- GeBi3GaTe7 (P3m1): r2SCAN electronic DOS in a window of about ±0.4 eV centered on the Fermi energy 0.228 states/eV per atom
- Cr2BiInO6 (R3): r2SCAN largest local spin magnetic moment μ_spin 2.909 μ_B
- WMoO6 (P4/mmm), at 7.5 GPa: LDA electronic DOS in a window of about ±0.2 eV centered on the Fermi energy 0.079 states/eV per atom
- AlN (P63/mmc), initially NiAs-type: PBE total (electronic + ionic) dielectric constant 18.6 [experiment: AlN (wurtzite, P63mc): static permittivity = 9 (at 1 MHz)]
- ZrHf5N6 (C2/m): LDA electronic DOS in a window of about ±0.4 eV centered on the Fermi energy 0.294 states/eV per atom
- ordered MgGe0.5Si0.5O3 (R3), R3 ordered phase, 12% dissimilar pairs: MACE-MPA-0 (machine-learned potential) stiffness matrix element C11 71.77 GPa, stiffness matrix element C12 351.1 GPa, stiffness matrix element C13 56.20 GPa, stiffness matrix element C33 248.7 GPa, stiffness matrix element C44 -119.6 GPa, highest Γ-point phonon frequency of the simulation cell 863.0 1/cm
- SnZr2Sr3O9 (P4/mmm): SevenNet-l3i5 (machine-learned potential) lowest zone-centre optic mode frequency (negative when imaginary) -60.11 1/cm
- CrSi2 (P6422), +1.2% uniaxial strain along [0001]: HSE06 theoretical energy band gap 1.43 eV [experiment: unstrained CrSi2 (P6222): band gap = 0.35 eV]
- SnSi6C7 (R3m), +2% biaxial strain parallel to (11-20), zero out-of-plane strain: PBE direction-averaged hole mass mh (harmonic mean) 0.594 m_0, strain energy Es 13.68 meV atom⁻¹, mean in-plane stress (negative in compression) 9.408 GPa
- Ga2SeS (P-3m1): revPBE+D3(BJ) volume 22.9 A^3/atom
- Li6TeO6 (R-3), +2.4% equibiaxial strain in (0001): GLLB-SC (remark: doubtful) direction-averaged hole mass mh (harmonic mean) 6.835 m_0
- ordered MgIn0.5Ga1.5O4 (R-3m), -1.6% equibiaxial strain in (0001): PBEsol electron effective mass 0.28 m_0